{"formula": "Al6AsP5", "sg": "C222", "xc": "WC", "average electron effective mass [m_0]": 0.31}
{"formula": "Au2CuInNi", "sg": "P3m1", "case": "cell parameters taken from CuAu2AgIn", "xc": "DFT (PBEsol)", "D(E) averaged from about 0.2 eV below to about 0.2 eV above EF [states/eV per atom]": 0.615}
{"formula": "LiPdSc2", "sg": "Immm", "xc": "DFT (PBEsol)", "D(E) averaged from about 0.4 eV below to about 0.4 eV above EF [states/eV per atom]": 0.877, "highest zone-center phonon frequency of the computed cell [cm⁻¹]": 377.6}
{"formula": "ordered InP0.75As0.25", "sg": "P3m1", "case": "uniaxially strained by +0.8% along [0001]", "xc": "DFT (PBEsol)", "calculated bandgap energy [eV]": 0.22}
{"formula": "ordered CuIn0.5Ga0.5", "sg": "P4/mmm", "xc": "DFT-LDA", "remark": "doubtful: it includes the strain energy of another functional's geometry", "E_f [eV/atom]": 0.08}
{"formula": "BeZn3STe3", "sg": "R3m", "xc": "DFT (PBEsol)", "direction-averaged hole mass mh (harmonic mean) [m_0]": 0.232, "isotropic shear modulus μ (Hill approximation) [GPa]": 28.97, "aggregate Young's modulus Y (VRH) [GPa]": 74.34, "elastic stiffness constant C11 [GPa]": 99.78, "elastic stiffness constant C12 [GPa]": 36.15}
{"formula": "AuCu", "sg": "R-3m", "xc": "AM05", "mean atomic volume [Å³ per atom]": 14.4, "experiment": "AuCu (P4/mmm): volume = 14.39 Å³/atom (diffraction)"}
{"formula": "GeO2", "sg": "Fddd", "xc": "optB88-vdW", "mean atomic volume [Å³ per atom]": 11.1, "experiment": "GeO2 (P42/mnm): volume = 9.23 Å³/atom (diffraction)"}
{"formula": "SeSnTe", "sg": "P-3m1", "case": "(0001) in-plane biaxial strain of +3%, no out-of-plane cell relaxation", "xc": "HSE06 hybrid DFT", "remark": "doubtful", "D(E) averaged from about 0.2 eV below to about 0.2 eV above EF [states/eV per atom]": 0.452}
{"formula": "ordered Cs0.6Li0.4I", "sg": "Imm2", "xc": "HSE06 hybrid DFT", "calculated Eg (direct) [eV]": 4.672}
{"formula": "FO3SeY", "sg": "P21/m", "case": "uniaxially strained by +1.5% along [100]", "xc": "r2SCAN meta-GGA", "low-frequency dielectric constant": 7.5}
{"formula": "F8Li5Y", "sg": "I-4m2", "xc": "HSE06 hybrid DFT", "remark": "doubtful: two programs disagree under PBEsol", "calculated bandgap energy [eV]": 10.05}
{"formula": "tetragonal BaO4W", "case": "(001)-plane biaxial strain: +1%", "xc": "HSE06 hybrid DFT", "calculated bandgap energy [eV]": 6.32}
{"formula": "cubic antiperovskite Ca3OSn", "case": "uniaxially strained by -1.5% along [111]", "xc": "rev-vdW-DF2", "remark": "doubtful", "lowest zone-centre optic mode frequency (negative when imaginary) [cm⁻¹]": 114.8}
{"formula": "CaInCl3", "sg": "Cmcm", "xc": "DFT (PBEsol)", "average electron effective mass [m_0]": 0.51}
{"formula": "Mg3SeTe5Zn3", "sg": "Cm", "xc": "SCAN", "remark": "doubtful: it includes the strain energy of another functional's geometry", "E_f [eV/atom]": -0.65}
{"formula": "ordered In0.6Ga0.4As0.8Sb0.2", "sg": "R3m", "xc": "optPBE-vdW", "lowest zone-centre optic mode frequency (negative when imaginary) [cm⁻¹]": 27.37}
{"formula": "Sb2Ta", "sg": "P4/nmm", "xc": "MS1", "mean atomic volume [Å³ per atom]": 22.3}
{"formula": "PtCu2In", "sg": "P4/mmm", "xc": "SCAN", "D(E) averaged from about 0.2 eV below to about 0.2 eV above EF [states/eV per atom]": 0.352, "mean magnitude of the group velocity on the Fermi surface [10⁵ m/s]": 7.555}
{"formula": "IO3Rb", "sg": "Pmn21", "xc": "PBE0-1/3+SOC", "calculated Eg (direct) [eV]": 5.458, "experiment": "IO3Rb (R3m): band gap = 4.0 eV (powder)"}
{"formula": "ScTiP2", "sg": "R-3m", "xc": "MACE-MPA-0 (machine-learned potential)", "lowest zone-centre optic mode frequency (negative when imaginary) [cm⁻¹]": 165.7}
{"formula": "BaMoO4", "sg": "I41/a", "case": "cell parameters taken from PbMoO4", "xc": "optB86b-vdW", "calculated Eg (direct) [eV]": 4.097, "experiment": "unstrained BaMoO4 (scheelite, I41/a): optical gap = 4.3 eV (powder, solid-state synthesis at 900 C, crystallite size 154 nm, UV-Vis absorption)"}
{"formula": "In3Zr4", "sg": "P6/mmm", "xc": "r2SCAN meta-GGA", "mean atomic volume [Å³ per atom]": 22.2}
{"formula": "As3SSc4", "sg": "Cmmm", "case": "(001)-plane biaxial strain: -2%", "xc": "DFT (PBEsol)", "lowest zone-centre optic mode frequency (negative when imaginary) [cm⁻¹]": 115.2}
{"formula": "epsilon1-Cu3Ge", "sg": "Pmmn", "xc": "HSE06 hybrid DFT", "lowest zone-centre optic mode frequency (negative when imaginary) [cm⁻¹]": 99.84}
{"formula": "Ir2La2Pd", "sg": "C2/m", "xc": "r2SCAN meta-GGA", "mean atomic volume [Å³ per atom]": 21.9}
{"formula": "CuAu3F8", "sg": "C2/m", "xc": "rVV10", "E_f [eV/atom]": -1.11}
{"formula": "B3N2P", "sg": "I-4m2", "case": "+4.5% uniaxial strain along [100], other dimensions held", "xc": "PET-OMat-S (machine-learned potential)", "strain energy [meV/atom]": 23.69, "longitudinal stress in uniaxial tension (+) or compression (−) [GPa]": 20.79}
{"formula": "Cd2As2O7", "sg": "C2/c", "xc": "DFT (PBEsol)", "highest zone-center phonon frequency of the computed cell [cm⁻¹]": 908.0}
{"formula": "AgGa2SrZn", "sg": "I-4m2", "xc": "GAM", "E_f [eV/atom]": -0.08}
{"formula": "ordered Sc0.5In0.25Al0.25N", "sg": "Cmmm", "xc": "DFT (PBEsol)", "E_f [eV/atom]": -1.25}
{"formula": "Al4RuZr5", "sg": "P4/mmm", "xc": "DFT (PBEsol)", "lowest zone-centre optic mode frequency (negative when imaginary) [cm⁻¹]": 40.60, "phonon contribution to the basal-plane electrical resistivity at 300 K [μΩ-cm]": 47.33, "ρc (phonon-limited, 300 K) [μΩ-cm]": 166.3, "λ": 0.935, "conduction-electron mean free path at 300 K [nm]": 2.701}